Calculated properties

Crystal; Space group; Case; expt.; Method; Remark; Calculated band gap [eV]
alpha-Ga2O3; R-3c; -1.2% biaxial strain in the (10-10) plane; unstrained Ga2O3 (α, corundum, R-3c): band gap 5.1 eV; AK13; -; 3.97
BiHf₂N; R3m; -; -; DFT (PBEsol); -; 0.00
C6H3Cl3; C2/c; at 4 GPa; -; HSEsol; -; 4.09
Ag₂Pt₃Ti; Cmmm; -; -; HISS+SOC; -; 0.00
YAsTe; Pnma; -; -; DFT (PBEsol); -; 0.00
Sn₈TlAlZn₆Ba₄; I-42m; -; -; hybrid DFT (HSE06); -; 0.00
LiHTe; Pmc21; -; -; HSE06@PBE; -; 2.70
Ti₂Ga₂Y₂N; I4/mmm; -; -; DFT (PBEsol); -; 0.00
CH₃SiNO; Pnma; at 2 GPa; -; GW (G0W0@HSE06); -; 9.03
Li₂HPSe₄; P1; -; -; MS-PBEl; -; 2.23
InAl3STe5; Cm; -; -; hybrid DFT (HSE06); -; 1.50
Sn₂PbBaO₆; Pmm2; -; -; hybrid DFT (HSE06); -; 2.61
Al₂CrS₄; P-1; -; -; hybrid DFT (HSE06); doubtful; 1.77
Au₄Ti; Pnma; +1.5% biaxial strain in the (001) plane, other dimensions held; -; SG4; -; 0.00
Hf2AlO5; Cmcm; on the lattice of Ti2AlO5; -; DFT-LDA; -; 0.00
AuV; P4/mmm; -3% uniaxial strain along [001]; -; OFR2; -; 0.00
BiBa₂Br; R-3m; -; -; GLLB-SC; -; 2.22
CoSr₂Ge; R3m; -2% uniaxial strain along [0001]; -; hybrid DFT (HSE06); -; 0.00
NiAlMo₈Ti₂; P-1; at 9 GPa; -; hybrid DFT (HSE06); -; 0.00
Al₂AuAg₇Sb; Cm; -; -; hybrid DFT (HSE06); -; 0.00
A15 Mo3Pt; Pm-3n; at 20 GPa; Mo3Pt (A15, Pm-3n) at ambient pressure: band gap 0 eV (a metal, no gap); AM05; -; 0.00
W7Ni; Im-3m; -; -; hybrid DFT (HSE06); -; 0.00
HgBrI; Cmc21; at 4 GPa; HgBrI (alloy, Cmc21) at ambient pressure: band gap 2.7 eV (approximate absorption edge from UV-vis diffuse reflectance); HSE06+D3; -; 2.03
ordered Ga₀.₈₇₅Al₀.₁₂₅Te₀.₁₂₅Se₀.₈₇₅; P3m1; at 4 GPa; -; HSE06+D3; -; 1.15